Simulation summary

[r²SCAN] orthorhombic CuMgO2 (space group Cmme, no. 67): mass density = 5.28 g/cc, formation energy with respect to competing phases = 38 meV per atom, cohesive energy per atom = 4.66 eV atom⁻¹
[rev-vdW-DF2] monoclinic HfS5SeZr (space group Pm, no. 6): volume = 21.2 Å³ per atom
[r²SCAN] Hf6FeGa2 (space group P-62m): maximum local magnetic moment = 1.31 Bohr magnetons, magnetic polarization J = 0.00 T, magnitude of the spin polarisation P at the Fermi energy = 0.00 %, energy of the lowest non-ferromagnetic order relative to the ferromagnetic state = -14 meV per magnetic atom
[r²SCAN+U+rVV10] Mn3(SeO3)4 (space group P21/c): bulk modulus K = 37 GPa
[r²SCAN] (111)-oriented monoclinic Na2O2Zn surface (space group P21/c, no. 14): surface formation energy = 0.73 J m-2
[r²SCAN+rVV10] orthorhombic SSn (space group Cmc21, no. 36): net spin moment = 0.00 μB per atom
[Meep, on r²SCAN+U with the gap of HSE06] rhombohedral CaO2V (space group R-3m, no. 166): wire-grid polarizer extinction ratio at 365 nm = 0.6 dB, WGP transmittance at 365 nm = 95 %
[r²SCAN] orthorhombic C2SiTa4 (space group Cmcm, no. 63): width of the photon-energy interval showing hyperbolic behaviour = 0.00 eV, chroma C* = 5, L* colour parameter = 79, CIELAB a* = -2, b* color value (+ yellow, − blue) = 5, smallest principal value of ħω_p = 2.89 eV
[r²SCAN] (001)-oriented tetragonal K3O8Ta surface (space group I-42m, no. 121): surface formation energy = 0.37 J m-2
[r²SCAN] hexagonal Si2V: formation energy from the elements = -0.47 eV atom⁻¹; vs measured: formation enthalpy -0.3883 eV/atom (powder, high-temperature calorimetry)
[r²SCAN, on the structure from HSEsol, of the electrons alone, at long wavelengths] Zn2SiTe4 (space group I-4): r2SCAN refractive index = 2.982, optical birefringence from the r2SCAN functional = 0.015
[r²SCAN, from the Fermi surface] hexagonal C3Hf4Sb (space group P63/mmc, no. 194): average plasma frequency ω_p = 4.30 eV
[Boltzmann equation in r²SCAN+U, with Pb's mass set to 118.7] PbCr2TeO8 (space group Cmmm), temperature: 300, mass of: Pb, mass: 118.7: average phonon linewidth-to-frequency ratio at 300 K from the r2SCAN+U Boltzmann transport equation with the mass of one element modified = 0.90 %, relative coherence contribution to the lattice thermal conductivity at 300 K (BTE, r2SCAN+U, mass of one element modified) = 1.00 %, 4ph share of the total scattering rate of heat-carrying phonons at 300 K (r2SCAN+U phonon BTE, mass substitution on one element) = 5.0 %, phonon MFP at 50% κ_L accumulation at 300 K from the r2SCAN+U BTE with the atomic mass of one element modified = 65.2 nm
[r²SCAN+rVV10, with independent particles] monoclinic Al2Ge3La2 (space group C2/m, no. 12): thin-film extinction coefficient (k) at λ = 193 nm = 2.36, real part of the film's complex refractive index at 193 nm = 1.06
[HSE] tetragonal Ba4Hf3O12Ti (space group P4/mmm, no. 123): volume = 14.1 Å³ per atom
[r²SCAN+U] Rb2NaCuF6 (space group Fm-3m): volume = 14.6 Å³ per atom